According to LDA, tetragonal Pt2NiZn (space group I4/mmm) (spins ferromagnetic) has a density of states within about 0.4 eV of the Fermi energy of 1.034 states/eV per atom, a spin polarisation near the Fermi level of -29.61 % and a highest spin moment of any atom of 0.583 μB.
At the r²SCAN level, monoclinic MgZnO2 (space group C2/m) (at 4 GPa) shows a calculated direct gap E_g,dir of 3.046 eV. Experimentally, MgZnO2 (alloy, P63mc) has a band gap of 4.5 eV (film).
According to r²SCAN, Al3Se3S (space group R-3m) has a ρ of 4.028 g/cc, a mean NN distance of 2.418 Å, an a-axis length of 7.392 Å, a lattice parameter c of 18.29 Å and a mean radius of the first coordination shell around the aluminum site of 2.515 Å.
According to sX-LDA, triclinic Na4Ga4As3P (space group P1) has a calculated energy band gap of 0.47 eV.
According to r²SCAN, rhombohedral InGaCdO4 (space group R3m) has a formation energy of -1.72 eV atom⁻¹.
According to GGA-PBEsol, tetragonal Nb9AsO25 (space group P4/n) (+1.5% uniaxial strain along [110]) has a calculated direct gap E_g,dir of 2.319 eV.
According to PBEsol+DMFT, VAu6Ni (space group P4/mmm) has a largest lasting magnetic moment of any d shell in the paramagnetic regime of 3.300 μB and a maximum short-time (τ = 0) d-shell moment of 3.463 μB.
According to HSE, monoclinic TaPtGe (space group P21/m) has a density of states within about 0.2 eV of the Fermi energy of 0.276 states/eV per atom, a polycrystalline shear modulus in the Voigt-Reuss-Hill approximation of 82.95 GPa, a VRH-averaged elastic modulus E of 218.8 GPa, a VRH Poisson's ratio of 0.319, a polycrystalline P-wave velocity of 4.493 km s⁻¹ and a shear sound speed (polycrystalline) of 2.317 km s⁻¹.
According to WC, orthorhombic MgCd2SeTe2 (space group Immm) (remark: doubtful: it includes the strain energy of another functional's geometry) has a formation energy of -0.53 eV atom⁻¹.
At the r²SCAN level, orthorhombic Co4AgCu (space group Amm2) shows a magnetic moment of 1.27 Bohr magnetons per atom.
According to EAM (force field), tetragonal NiAg8 (space group I4/mmm) has a wavenumber of the lowest-lying optical phonon at the Brillouin zone centre (negative if imaginary) of 85.37 cm⁻¹.
At the optB86b-vdW level, hexagonal TaAu2 (space group P6/mmm) shows a density of states within about 0.2 eV of the Fermi energy of 0.326 states/eV per atom and a mean Fermi velocity ⟨v_F⟩ of 6.247 10⁵ m/s.
According to HSE06+D3, C6H3I3 (space group P212121) (at 3 GPa) has an a-axis length of 4.057 Å, a cell length b of 13.55 Å, a lattice parameter c of 13.86 Å, a ρ of 3.975 g/cc, a mean NN distance of 1.404 Å and a shortest bond length from C to its first coordination sphere of 1.080 Å. As measured, C6H3I3 (P212121) has a = 4.329, b = 14.224, c = 14.515 Å (161 K, diffraction, on the paper's own axes).
At the r²SCAN level, Sc2MnTeO8 (space group Cmmm) (spins alternating (010) planes) shows a magnetic moment of 0.00 Bohr magnetons per atom.
According to r²SCAN, TiTa5Ge3 (space group R3) (+1.6% biaxial strain in the (0001) plane, other dimensions held) has a density of states within about 0.2 eV of the Fermi energy of 0.434 states/eV per atom, a strain-induced change in total energy of 8.815 meV atom⁻¹ and an average in-plane stress (tensile positive) of 4.704 GPa.
According to MACE-MPA-0 (machine-learned potential), tetragonal Ba2LuWO6 (space group P4/mmm) (+1% uniaxial strain along [100]) has a strain-induced change in total energy of 0.896 meV atom⁻¹ and a uniaxial stress (tension positive) of 1.861 GPa.
According to LDA, monoclinic HfSe3 (space group P21/m) has a reflectivity at 589 nm of 34.56 %, an index of refraction n for 589 nm light of 2.621, a 589 nm extinction coefficient of 1.706, an index of refraction n for 193 nm light of 1.801 and a 193 nm extinction coefficient of 2.149.
At the HSE level, rhombohedral HgBe4Se2Te3 (space group R3m) shows a calculated energy band gap of 0.93 eV.
According to LDA, monoclinic Sn2Nb2O7 (space group C2/m) has an electron effective mass of 0.87 m0.
At the r2SCAN+D3(BJ) level, monoclinic C6H8As2 (space group P21/c) (at 2 GPa) shows a calculated energy band gap of 1.08 eV.
According to GGA-PBEsol, hexagonal TmAuGe (space group P63mc) has a calculated energy band gap of 0.00 eV.
At the GGA-PBEsol level, K2MgI4 (space group Cmmm) shows an average volume per atom of 44.9 Å³ per atom.
At the HSE level, monoclinic Mg2PbZnTe4 (space group Pm) (+1.5% uniaxial strain along [100]) shows a calculated energy band gap of 1.23 eV.
At the N12-SX level, an atomically thin sheet of Ge2SeTe (+0.75% biaxial strain in its plane) (remark: doubtful: it relaxed to a cell whose proportions differ from the given one's by over 8%) shows an electron affinity (EA) of 3.12 eV.